Simulation summary

Compound & Symmetry & Case & experimental value & Method & Remark & Result \\
\hline
CaYPt2 & P4/mmm & +0.75% uniaxial strain along [001] & - & LDA & - & density of states within about 0.2 eV of the Fermi level 0.408 states/eV per atom; energy relative to the unstrained cell 0.350 meV/atom; uniaxial stress, positive in tension 0.611 GPa \\
TaRu$_5$Si$_4$ & No. 123 & - & - & PBEsol & - & volume 12.9 Å³/atom \\
MgCd$_2$ZnSe$_4$ & No. 160 & - & - & SCAN+rVV10 & - & formation energy -0.86 eV/atom \\
wurtzite ZnO & P63mc & - & band gap = 3.37 eV (wurtzite) & LDA & - & calculated band gap 0.72 eV \\
BaTiP$_2$S$_8$ & No. 147 & - & - & r2SCAN & - & volume 22.2 Å³/atom \\
Ga$_2$PbTe$_4$ & No. 12 & - & - & TM & doubtful: it includes the strain energy of another functional's geometry & formation energy -0.21 eV/atom \\
MnNi$_3$S$_4$ & No. 215 & - & - & PBEsol & - & volume 16.3 Å³/atom \\
FeGa2S4 & P-42m & - & - & HSE06 & not the ground state; without LO-TO splitting & highest zone-center phonon 356 cm-1 \\
ZnHgS$_2$ & No. 156 & - & - & r²SCAN+SOC & - & electron effective mass 0.10 m_e \\
BaAu & No. 166 & - & BaAu (Pnma): volume = 32.83 Å³/atom (diffraction) & r2SCAN & - & volume 41.5 Å³/atom \\
Sc3RuGa3Ge2 & P-62m & - & - & PBEsol & - & volume 17.0 Å³/atom \\
CuBiS$_2$ & No. 166 & - & - & r2SCAN & without LO-TO splitting & highest zone-center phonon 420 cm-1 \\
La$_6$Al$_3$GaGe$_2$ & No. 5 & - & - & r2SCAN & - & density 5.515 g/cm³; mean distance to the nearest neighbour 2.929 Å; lattice constant a 9.581 Å; lattice constant b 11.69 Å; lattice constant c 6.245 Å; β of the conventional cell 103.4 ° \\
Mg$_2$PH & No. 166 & - & - & vdW-DF & - & elastic constant C33 95.39 GPa; elastic constant C44 14.35 GPa; Poisson's ratio (Hill average) 0.262; longitudinal speed of sound in a polycrystal 7.010 km/s; transverse speed of sound in a polycrystal 3.983 km/s; elastic Debye temperature 474.6 K \\
Ca$_6$MgCd$_3$InGa & No. 107 & - & - & SevenNet-l3i5 (machine-learned potential) & - & formation energy -0.34 eV/atom \\
Hf$_2$Nb$_2$Al$_3$ & No. 191 & - & - & PBEsol & - & density of states within about 0.2 eV of the Fermi level 0.848 states/eV per atom; shear modulus (Hill average) 75.04 GPa; Young's modulus (Hill average) 190.9 GPa; elastic constant C11 274.4 GPa; elastic constant C12 68.15 GPa; elastic constant C13 85.91 GPa \\
Ba$_4$SbAs & No. 63 & - & - & r2SCAN & - & mean distance from Sb to its 9 nearest neighbours 3.652 Å \\
NaSrTeI & R3m & - & - & r2SCAN & - & mean lattice thermal conductivity at 300 K 0.995 W/(m K); lattice thermal conductivity across the c axis at 300 K 1.204 W/(m K); lattice thermal conductivity along the c axis at 300 K 0.578 W/(m K); mean lattice thermal conductivity at 300 K with a single isotope of each element 0.997 W/(m K) \\
MgAlIn$_2$ & No. 119 & - & - & PBEsol & - & lowest optical phonon at the zone centre (negative if imaginary) 82.96 cm⁻¹ \\
Zr2VC2N & P-3m1 & - & - & PBEsol & - & bulk modulus 268 GPa \\
CaFeOS & P21 & -1.2% biaxial strain in the (100) plane & - & PET-OMat-S+D3(BJ) (machine-learned potential) & - & highest zone-centre vibration of the computed cell 553.2 cm⁻¹; energy relative to the unstrained cell 2.084 meV/atom; mean in-plane stress, positive in tension -1.617 GPa \\
KCl$_2$F & No. 123 & - & - & LDA & - & formation energy -1.61 eV/atom \\
CoRhFeGa & No. 47 & - & - & r²SCAN+rVV10 & - & density of states within about 0.4 eV of the Fermi level 0.340 states/eV per atom; spin polarisation near the Fermi level 15.31 %; largest spin moment on one atom 3.246 μB; energy of mixing from Co2FeGa and Rh2FeGa in the P4/mmm structure 15.57 meV/atom \\
monoclinic HfO$_2$ & - & at 4 GPa & HfO2 (P21/c): bulk modulus = 195 GPa (X-ray diffraction under pressure) & PBEsol & - & bulk modulus 196 GPa \\